## Hf2ZrS6 (space group P-3m1)
r2SCAN+D3(BJ) results
length of lattice vector a: 3.636 Å
lattice parameter c: 17.56 Å
crystal density: 5.289 g cm⁻³
mean nearest-neighbour distance: 2.544 Å

## cubic Cd8Co4C (space group Fd-3m, No. 227)
PBE results
length of lattice vector a: 12.07 Å

## SrTiPt2Ga2 (space group Imm2), at 0.5 GPa
PBE results
length of lattice vector a: 3.793 Å
b-axis length: 8.575 Å
lattice parameter c: 7.359 Å
crystal density: 9.228 g cm⁻³
mean nearest-neighbour distance: 2.683 Å
shortest bond length from Sr to its first coordination sphere: 3.137 Å

## monoclinic ordered MoS0.75Se1.25 (space group Pm, No. 6)
PBE+D3(BJ) results
length of lattice vector a: 5.585 Å
b-axis length: 3.228 Å
lattice parameter c: 12.57 Å
crystal density: 6.411 g cm⁻³
mean nearest-neighbour distance: 2.452 Å
angle β between the conventional lattice vectors a and c: 90.46 degrees

## K2W3O9 (space group P-3m1), -1.5% uniaxial strain along [11-20]
PBEsol results
length of lattice vector a: 5.486 Å
lattice parameter c: 6.769 Å
crystal density: 7.351 g cm⁻³
mean nearest-neighbour distance: 2.043 Å
shortest bond length from O to its first coordination sphere: 1.923 Å
distance from O to its farthest first-shell neighbor: 1.960 Å

## tetragonal perovskite TiBaO3, biaxial ε∥ = +2%, (110) plane
PBEsol results
length of lattice vector a: 3.990 Å
lattice parameter c: 4.129 Å
crystal density: 5.895 g cm⁻³
mean nearest-neighbour distance: 2.089 Å
shortest bond length from Ba to its first coordination sphere: 2.784 Å
distance from Ba to its farthest first-shell neighbor: 2.942 Å
expt.: unstrained TiBaO3 (P4mm): a = 3.999, c = 4.04 Å (powder XRD), density 6 g/cm³ (300 K)

## orthorhombic GaNi2La2As (space group Imm2, No. 44), biaxial ε∥ = +1%, (001) plane
PBEsol results
length of lattice vector a: 4.129 Å
b-axis length: 4.163 Å
lattice parameter c: 14.33 Å
crystal density: 7.279 g cm⁻³
mean nearest-neighbour distance: 2.624 Å
shortest bond length from Ga to its first coordination sphere: 2.401 Å

## monoclinic Sn2FeNaF11 (space group C2/m, No. 12)
PBE+U results
length of lattice vector a: 9.155 Å
b-axis length: 6.796 Å
lattice parameter c: 7.835 Å
angle β between the conventional lattice vectors a and c: 115.8 degrees

## In2GaAs3 (space group Imm2), +2% biaxial strain in the (001) plane
PBE results
length of lattice vector a: 4.352 Å
b-axis length: 13.06 Å
lattice parameter c: 5.919 Å
crystal density: 5.175 g cm⁻³
mean nearest-neighbour distance: 2.576 Å
shortest bond length from As to its first coordination sphere: 2.516 Å

## tetragonal GaKSe2 (space group I-42d, No. 122), biaxial ε∥ = +1.6%, (001) plane
r2SCAN results
length of lattice vector a: 7.392 Å
lattice parameter c: 8.518 Å
crystal density: 3.807 g cm⁻³
mean nearest-neighbour distance: 2.649 Å
shortest bond length from Ga to its first coordination sphere: 2.426 Å
distance from Ga to its farthest first-shell neighbor: 2.426 Å

## tetragonal Ti2CaBaO6 (space group P4/mmm, No. 123)
PBEsol results
length of lattice vector a: 3.918 Å
lattice parameter c: 7.817 Å
crystal density: 5.109 g cm⁻³
mean nearest-neighbour distance: 2.099 Å
shortest bond length from Ti to its first coordination sphere: 1.892 Å
distance from Ti to its farthest first-shell neighbor: 2.017 Å

## HfPdNi2Ge2 (space group P4mm)
PBEsol results
length of lattice vector a: 3.727 Å
lattice parameter c: 6.210 Å
crystal density: 10.54 g cm⁻³
mean nearest-neighbour distance: 2.448 Å
shortest bond length from Pd to its first coordination sphere: 2.539 Å
distance from Pd to its farthest first-shell neighbor: 2.876 Å

## monoclinic WSTe (space group Cm, No. 8), -0.8% uniaxial strain parallel to [100]
PBE+D3(BJ) results
length of lattice vector a: 13.46 Å
b-axis length: 3.337 Å
lattice parameter c: 10.26 Å
crystal density: 8.920 g cm⁻³
mean nearest-neighbour distance: 2.501 Å
shortest bond length from S to its first coordination sphere: 2.391 Å

## monoclinic ZnCd2MgTe4 (space group Cm, No. 8), biaxial ε∥ = -2%, (001) plane
PBE results
length of lattice vector a: 14.90 Å
b-axis length: 4.489 Å
lattice parameter c: 8.101 Å
crystal density: 5.116 g cm⁻³
mean nearest-neighbour distance: 2.746 Å
shortest bond length from Cd to its first coordination sphere: 2.829 Å

## GaAlN2 (space group P3m1), +1.5% biaxial strain in the (11-20) plane
PBE results
length of lattice vector a: 3.201 Å
lattice parameter c: 5.220 Å
crystal density: 4.524 g cm⁻³
mean nearest-neighbour distance: 1.936 Å
shortest bond length from N to its first coordination sphere: 1.927 Å
distance from N to its farthest first-shell neighbor: 2.006 Å

## monoclinic SnSi5C6 (space group Pm, No. 6), biaxial ε∥ = +1.5%, (001) plane
PBEsol results
length of lattice vector a: 5.565 Å
b-axis length: 3.209 Å
lattice parameter c: 7.721 Å
crystal density: 3.988 g cm⁻³
mean nearest-neighbour distance: 1.906 Å
shortest bond length from C to its first coordination sphere: 1.850 Å